| compound | space group | system | expt. | functional | remark | result |
|---|---|---|---|---|---|---|
| LiO4I | I4_1/a | - | LiO4I (P21/c): volume 14.40 Å³/atom (diffraction) | PBEsol+D3 | - | average volume per atom 12 Å³ per atom |
| TiRu3O8 | Immm | -0.8% biaxial strain in the (001) plane | - | revPBE | - | D(E) averaged from about 0.4 eV below to about 0.4 eV above EF 0.641 states/eV per atom |
| 3C-silver | - | uniaxial ε_[110] = +3.6%, ε⊥ = 0 | unstrained Ag (Fm-3m): band gap 0 eV (a metal, no gap) | SCAN | - | calculated bandgap 0.0 eV |
| CuIn4 | I4/mmm | +3% uniaxial strain along [100] | - | PBE | - | unit-cell parameter c 21.35 Å; volumetric mass density 7.291 g/cm³; average nearest-neighbour interatomic distance 3.042 Å; shortest Cu nearest-neighbour distance 2.883 Å; largest Cu–ligand distance in the first coordination shell 2.883 Å; mean lateral strain ε_lat -1.024 % |
| LuNd2Ni3Si6 | Cmmm | - | - | PBE | - | average volume per atom 17 Å³ per atom |
| RbZrFeAs2 | I-4m2 | FM state | - | PBEsol | - | heat of formation -0.5 eV atom⁻¹ |
| paraelectric lithium niobate | - | +3% [1-100] uniaxial strain | - | PBEsol | doubtful | electron effective mass m* 0.58 m₀ |
| VAl3O6 | R3 | (0001) in-plane biaxial strain of +1% | - | PBE | - | maximum atom-resolved spin moment 1.830 μB; elastic strain energy 2.538 meV atom⁻¹; mean in-plane normal stress in the tension-positive convention 4.730 GPa |
| Cd2AsCl | P3m1 | -2% [0001] uniaxial strain | - | MS2 | - | calculated bandgap 0.0 eV |
| wurtzite boron arsenide | P6_3mc | - | BAs (zinc blende, F-43m): highest zone-centre phonon 698 cm⁻¹ (single crystal, 294 K, Raman spectroscopy) | GFN1-xTB (tight binding) | without LO-TO splitting | highest phonon wavenumber at q = 0 (without LO–TO splitting) 710 cm-1 |
| CdZnTe2 | P3m1 | -3% biaxial strain in the (0001) plane | - | HSE06 | - | calculated bandgap 1.6 eV |
| ringwoodite (magnesium orthosilicate) | - | - | highest zone-centre phonon 837 cm⁻¹ (spinel, powder, micro-Raman) | PBEsol | without LO-TO splitting | highest phonon wavenumber at q = 0 (without LO–TO splitting) 810 cm-1 |
| Cs4RuPtF12 | P-3m1 | - | - | r2SCAN | doubtful: it includes the strain energy of another functional's geometry | heat of formation -2.5 eV atom⁻¹ |
| PbSi4C5 | R3m | +2.4% biaxial strain in the (0001) plane | - | PBE | - | unit-cell edge length a 3.290 Å; unit-cell parameter c 39.79 Å; volumetric mass density 5.069 g/cm³; average nearest-neighbour interatomic distance 1.923 Å; shortest Si nearest-neighbour distance 1.849 Å; largest Si–ligand distance in the first coordination shell 1.994 Å |
| rock-salt lead selenide | - | -2% [111] uniaxial strain | unstrained PbSe (Fm-3m): volume 28.71 Å³/atom (diffraction) | LDA | - | average volume per atom 27 Å³ per atom |
| ordered Ge0.25Si0.75O2 | C2 | - | - | r2SCAN | - | average volume per atom 14 Å³ per atom |